Calculated properties

Al2O3 [R3m], +1.2% biaxial strain in the (10-10) plane; HSE06; volume 9.1 Å3/atom [measured: unstrained Al2O3 (R-3c): volume 8.50 Å³/atom (diffraction)]
YSc5WO12 [P1]; PBEsol; volume 11.5 Å3/atom
SnCl3Br [Pmn21], at 4.5 GPa; r2SCAN+D3(BJ); volume 25.4 Å3/atom
CrRh2 [P63/mmc]; SG4; volume 12.8 Å3/atom
SrCdIn [Imm2]; vdW-DF-cx; volume 28.3 Å3/atom
germanium tetrafluoride (GeF4) [I-43m], at a pressure of 6 GPa; PET-OMat-S+D3(BJ) (machine-learned potential); volume 12.8 Å3/atom
AsSCl [P21/m]; vdW-DF3-opt2; volume 23.0 Å3/atom
PdAg3 [P63/mmc]; LDA; volume 15.5 Å3/atom
Si6GeC5 [P31m]; PBEsol; volume 11.7 Å3/atom
SnCGeSi5 [Pmm2]; r2SCAN; volume 19.1 Å3/atom
K3Au3P2 [R-3m]; MACE-MPA-0 (machine-learned potential) (remark: doubtful: it relaxed to a cell whose proportions differ from the given one's by over 8%); volume 30.0 Å3/atom
MoVB4 [P6/mmm]; rVV10; volume 8.4 Å3/atom
Mg2IrCuN2 [Pmmm]; r2SCAN; volume 13.4 Å3/atom
lead metaniobate (PbNb2O6) [C2/m]; HSE06; volume 14.8 Å3/atom [measured: PbNb2O6 (R3m): volume 13.62 Å³/atom (diffraction)]
NbTeSe4 [C2/c]; HSE06+D3(BJ); volume 23.1 Å3/atom
Ga4AlNSb4 [R3m]; HSE06; volume 25.5 Å3/atom
ordered Mg0.25Hg0.25Cd0.5Te [Cm]; PBEsol; volume 34.1 Å3/atom
AcSBr [P4/nmm], -2.4% [001] uniaxial strain; HSE06; volume 31.4 Å3/atom
Sc3AlAsS3 [Immm]; LDA; volume 17.3 Å3/atom
Ba3Mn2O8 [R-3m]; PBEsol; volume 15.1 Å3/atom [measured: volume 15.53 Å³/atom (295 K, diffraction)]
TiWSi [Pnma]; PBEsol; volume 14.9 Å3/atom
ordered Cd0.75Zn0.25Te [I-42m]; r2SCAN; volume 33.4 Å3/atom
KLi2F3 [Immm]; r2SCAN; volume 11.4 Å3/atom
CdPbSeTe [P3m1], at 4.5 GPa; rVV10; volume 30.8 Å3/atom
La5Ag [P4/mmm], +2% biaxial strain in the (110) plane; MS-B86bl; volume 34.0 Å3/atom
TaTiW2 [Fm-3m]; LAK; volume 17.1 Å3/atom
Y2ZnC [P63/mmc]; PBEsol; volume 20.2 Å3/atom
AlInWO6 [P312], (10-10) biaxial strain, ε = +1%; r2SCAN; volume 10.6 Å3/atom
TlInTi2O7 [C2]; SevenNet-0 (machine-learned potential); volume 14.6 Å3/atom
zirconium tetrachloride (ZrCl4) [I-42m]; r2SCAN+D3(BJ); volume 31.4 Å3/atom [measured: ZrCl4 (P2/c): volume 27.82 Å³/atom (diffraction)]
CaAlF6 [Fm-3m], +1.5% [111] uniaxial strain; r2SCAN; volume 16.5 Å3/atom
Mn2CoIn [F-43m]; HSE06 (remark: not the ground state); volume 17.0 Å3/atom